Calculated properties

[PBEsol] Ca3As2P (space group P-62m), -0.75% uniaxial strain along [0001]: volume per atom = 24.6 Å³/atom
[HSEsol] TiW₄C₅ (space group Amm2): density of electronic states g(E) within roughly 0.2 eV on either side of the Fermi level = 0.404 states/eV per atom
[PBEsol] Ti₃C₂N (space group I4/mmm): second-order elastic constant C33 = 588.0 GPa, second-order elastic constant C44 = 197.8 GPa, Poisson's ratio νH in the Hill approximation = 0.203, vL (polycrystal) = 10.34 km/s, transverse elastic wave velocity in the polycrystal = 6.316 km/s, Debye characteristic temperature from elastic data = 973.9 K
[PET-OMat-S (machine-learned potential)] Zr2Co2BiSb (space group P-4m2), 2 + 2 superlattice: directionally averaged lattice thermal conductivity κL at 300 K = 11.82 W/mK, κL (⊥ c, 300 K) = 13.88 W/mK, c-axis lattice thermal conductivity at 300 K = 7.683 W/mK, directionally averaged lattice thermal conductivity at 300 K without isotope scattering = 12.10 W/mK
[PET-MAD-S 1.6 (machine-learned potential)] VSi (space group P213): formation enthalpy = -0.48 eV per atom
[r2SCAN] LaZnPO (space group P4/nmm): volume per atom = 18.1 Å³/atom
[r2SCAN] In₂AuTi (space group P4/mmm) (remark: without LO-TO splitting): highest Γ-point phonon frequency = 226 cm^-1
[PBEsol] Ba2SrAg (space group P4mm): bulk modulus K = 16 GPa
[PBEsol] CdZnSb₂P₂ (space group P1): Γ-point frequency of the computational cell's topmost phonon branch = 411.5 cm^-1, formation energy referenced to the C2 phases of CdSbP and ZnSbP = 4.369 meV atom⁻¹
[PBEsol] Mo₄RuNb (space group P3m1): volume per atom = 15.3 Å³/atom
[r2SCAN+SOC] TiHf₃Zr₄Ge₄ (space group I4̄2m): density of electronic states g(E) within roughly 0.4 eV on either side of the Fermi level = 0.684 states/eV per atom
[HSE06+D3(BJ)] uzonite (As₄S₅), under 4 GPa: volume per atom = 20.5 Å³/atom [experiment: As4S5 (P21/m) at ambient pressure: volume 25.17 Å³/atom (diffraction)]
[PBEsol] ZrHf₃N₂S₂ (space group P3m1): bulk modulus K = 196 GPa
[rVV10] ZnN₆ (space group P2₁/c), [010] axis strained by +1.5%, remaining dimensions unchanged: computed minimum direct energy gap = 3.643 eV
[PBEsol] SiC (space group Imm2), at 15 GPa (remark: without LO-TO splitting): highest Γ-point phonon frequency = 1013 cm^-1 [experiment: SiC (3-layer polytype, F-43m) at ambient pressure: highest zone-centre phonon 795 cm⁻¹ (Raman)]
[HISS] AgY₂Cd (space group P4/mmm), (001) in-plane biaxial strain of +2.4%, no out-of-plane cell relaxation (remark: without LO-TO splitting): highest Γ-point phonon frequency = 146 cm^-1